Within PBE0, CsGeO₆I in P312, No. 149 (with the lattice vectors of RbGeO₆I) is found to have a calculated smallest direct gap of 5.641 eV. Within HSE06, SrAgAl₆ in P4/mmm, No. 123 (remark: doubtful: it includes the strain energy of another functional's geometry) is found to have a formation energy of -0.17 eV per atom. Within r2SCAN+SOC, SrCa₃Ag₆In₂ in R3m, No. 160 is found to have a volume of 23.4 Å³ per atom. NaSr₂LaTe₄ in P2/m, No. 10 was studied in PBEsol, where its electron effective mass equals 0.40 electron masses. Within rVV10, InSe in C2/m (-4.5% uniaxial strain along [001]) (remark: doubtful: it relaxed to a cell whose proportions differ from the given one's by over 8%) is found to have an energy relative to the unstrained cell of 2.196 meV/atom and a uniaxial stress, positive in tension of -0.582 GPa. CaZn₂Si₂ in P6₃/mmc, No. 194 was studied in LDA (remark: doubtful), where its density of states within about 0.2 eV of the Fermi level equals 0.440 states/eV per atom. LuRu₂GeSi in Fmm2, No. 42 was studied in PBEsol, where its volume equals 16.4 Å³ per atom. Cr7Ge in Pm-3 was studied in PET-OMat-S (machine-learned potential), where its shear modulus (Hill average) equals 102.2 GPa, its Young's modulus (Hill average) equals 265.3 GPa, its elastic constant C11 equals 386.8 GPa, its elastic constant C12 equals 134.7 GPa, its elastic constant C44 equals 88.80 GPa and its Poisson's ratio (Hill average) equals 0.298. Within HSE06+D3(BJ), AsOF in Pna2₁, No. 33 (+3% [001] uniaxial strain) (remark: without LO-TO splitting) is found to have a highest zone-center phonon of 839 cm⁻¹. GdSeF in P4/nmm, No. 129 (with the lattice vectors of GdSF) was studied in r2SCAN, where its lowest optical phonon at the zone centre (negative if imaginary) equals 92.85 cm⁻¹. Within PBEsol, Na₂NiZnO₄ in P2/m, No. 10 (-2.4% [100] uniaxial strain) is found to have a volume of 10.0 Å³ per atom. Within LDA, ZrTa₂Rh₉ in P3̄m1, No. 164 is found to have a density of states within about 0.4 eV of the Fermi level of 0.709 states/eV per atom. CoAu₅ in Cmmm, No. 65 was studied in PBEsol (remark: not the ground state; without LO-TO splitting), where its highest zone-center phonon equals 165 cm⁻¹. Within rVV10, HfSn₄S₃Se₇ in P3m1, No. 156 is found to have a volume of 25.8 Å³ per atom. NbPdAl in I4mm, No. 107 (with the lattice vectors of NbPdGa) was studied in r2SCAN, where its resistivity from phonons at 300 K (in the basal plane) equals 11.86 μΩ cm, its resistivity from phonons at 300 K (along c) equals 14.28 μΩ cm, its electron-phonon coupling constant λ equals 0.204 and its electrons' mean free path at 300 K equals 15.64 nm. Within PBEsol, Ti₂V₂CN₃ in Pm, No. 6 is found to have a density of states within about 0.2 eV of the Fermi level of 0.380 states/eV per atom, a shear modulus (Hill average) of 206.6 GPa, a Young's modulus (Hill average) of 506.7 GPa, a Poisson's ratio (Hill average) of 0.226, a longitudinal speed of sound in a polycrystal of 10.02 km/s and a transverse speed of sound in a polycrystal of 5.958 km/s. Ca2IrPt3 in R-3m was studied in PET-OMat-S (machine-learned potential), where its shear modulus (Hill average) equals 67.56 GPa, its Young's modulus (Hill average) equals 174.2 GPa, its elastic constant C11 equals 233.8 GPa, its elastic constant C12 equals 92.05 GPa, its elastic constant C13 equals 83.83 GPa and its elastic constant C33 equals 253.1 GPa. Ge₂Sc₂S₂Te₃ in R3m, No. 160 was studied in rVV10, where its electron effective mass equals 0.80 electron masses. Within HSE06, CdCN2 in R-3m is found to have a density of 4.715 g/cm³, a mean distance to the nearest neighbour of 1.516 Å, a lattice constant a of 3.578 Å, a lattice constant c of 14.53 Å and a mean distance from the Cd site to its 6 nearest neighbours of 2.387 Å. In the lab, it shows a = 3.532, c = 14.555 Å (diffraction). Within r2SCAN+D3(BJ)-ATM, Zn2GeSiP4 in I-4 is found to have an electron effective mass of 0.51 electron masses. Rb₄H₄TeSSe₂ in Cm, No. 8 was studied in HSE12s, where its transverse speed of sound in a polycrystal equals 1.227 km/s and its elastic Debye temperature equals 130.4 K. Zr6N in P-31m was studied in optB88-vdW, where its volume equals 20.5 Å³ per atom. Within PBEsol, Zr₄PtGa in I422, No. 97 is found to have a calculated band gap of 0.00 eV. Within PET-OMat-S (machine-learned potential), Ta3Mn3Ir3Al2Tl in Imm2 (-1.5% biaxial strain in the (001) plane) is found to have an energy relative to the unstrained cell of 7.576 meV/atom and a mean in-plane stress, positive in tension of -5.361 GPa. Within OFR2, Fe₆Al₃VSi₂ in Cmmm, No. 65 is found to have a density of states within about 0.4 eV of the Fermi level of 0.730 states/eV per atom. Zr4AuCu in Cmmm was studied in MACE-MPA-0 (machine-learned potential) (remark: without LO-TO splitting), where its highest zone-center phonon equals 201 cm⁻¹. ZnN₆ in C2, No. 5 was studied in PBEsol, where its hole mass (harmonic mean over directions) equals 1.805 m_e, its shear modulus (Hill average) equals 7.42 GPa, its Young's modulus (Hill average) equals 19.40 GPa, its Poisson's ratio (Hill average) equals 0.307 and its longitudinal speed of sound in a polycrystal equals 3.258 km/s. Within r2SCAN, BaCa2MgO in P4/mmm is found to have a volume of 27.8 Å³ per atom. La2Mn2O3Te2 in I4/mmm (-2.4% biaxial strain in the (100) plane, other dimensions held) was studied in MACE-MPA-0 (machine-learned potential), where its energy relative to the unstrained cell equals 14.21 meV/atom and its mean in-plane stress, positive in tension equals -4.955 GPa. Within PBEsol, ordered YIn₀.₅Al₀.₅ in Amm2, No. 38 (remark: doubtful) is found to have a mean Fermi velocity of 2.746 10⁵ m/s. Within HSE06, CuAl₂AsS₂ in I4̄m2, No. 119 (with the lattice vectors of CuAl₂AsSe₂) is found to have a calculated smallest direct gap of 1.767 eV. Within PBEsol, LuInSi₂O₇ in C2, No. 5 (remark: without LO-TO splitting) is found to have a highest zone-center phonon of 1084 cm⁻¹.